First-principles data

Task: estimate the optB88-vdW result for Cs₄Ge₃S₃ (Fmm2, #42) (in the Cs₄Si₃S₃ lattice) (remark: doubtful).
Answer: average DOS within approximately ±0.2 eV of the Fermi level 0.270 states/eV per atom

Q: What does PBE+U give for a free-standing 2D crystal of MoWSe₄?
A: The ionization energy is 5.27 eV.

Q: What does rev-vdW-DF2 give for TaHfTe₄ (P2/m, #10)?
A: The mean bond length between the Ta site and its 6 nearest neighbours is 2.820 Å.

Task: estimate the GGA-PBE result for hafnium zirconate (HfZrO₄) (C2/m, #12) (in the HfTiO₄ lattice) (remark: doubtful).
Answer: CBM effective mass 1.63 m0

Task: estimate the BLYP result for ZnTlY₃P₄ (P4̄3m, #215).
Answer: calculated band gap 1.21 eV

Task: estimate the r2SCAN+D3(BJ) result for Bi4S3Te3 (C2/m).
Answer: volume per atom 31.4 A^3/atom

Q: What does PBEsol+D3(BJ) give for MgO (Fm-3m) (+3% uniaxial strain along [111])?
A: The volume per atom is 9.5 A^3/atom.
In the lab, unstrained MgO (Fm-3m) shows a volume of 9.34 Å³/atom (diffraction).

Q: What does DFT-LDA give for CoScTeSe (P3m1, #156)?
A: The volume per atom is 18.0 A^3/atom.

Q: What does PET-OMat-S (machine-learned potential) give for Ni₂PtMn (R3̄m, #166) (remark: not the ground state)?
A: The incompressibility is 155 GPa.

Task: estimate the r²SCAN result for wurtzite zinc(II) selenide (P6₃mc, #186).
Answer: volume per atom 22.8 A^3/atom
When it is measured, the volume is 22.39 Å³/atom (diffraction).

Q: What does r²SCAN give for lutetium monoselenide (LuSe) (P6₃/mmc, #194)?
A: The electronic density of states at the Fermi level N(E_F) is 0.685 states/eV per atom and the ⟨v_F⟩ is 4.427 10⁵ m/s.

Q: What does GGA-PBEsol give for Ti₂Nd₂O₅Se (P4/mmm, #123)?
A: The average DOS within approximately ±0.2 eV of the Fermi level is 3.260 states/eV per atom, the spin polarization P close to the Fermi level is 92.20 % and the maximum atom-resolved spin moment is 3.237 Bohr magnetons.

Task: estimate the MACE-MPA-0 (machine-learned potential) result for ZnSiBi2 (R3m).
Answer: volume per atom 31.2 A^3/atom

Task: estimate the GGA-PBEsol result for In3AlPAs3 (P3m1) (remark: without LO-TO splitting).
Answer: ω_max(Γ) 410 cm^-1

Q: What does BLYP give for Sn3HfO8 (Pmmm)?
A: The hole eff. mass (directional harmonic avg.) is 1.609 m0.

Task: estimate the GGA-PBE result for stishovite (silicon dioxide) (P4₂/mnm, #136).
Answer: volume per atom 8.1 A^3/atom
In the lab, it shows a volume of 7.75 Å³/atom (diffraction).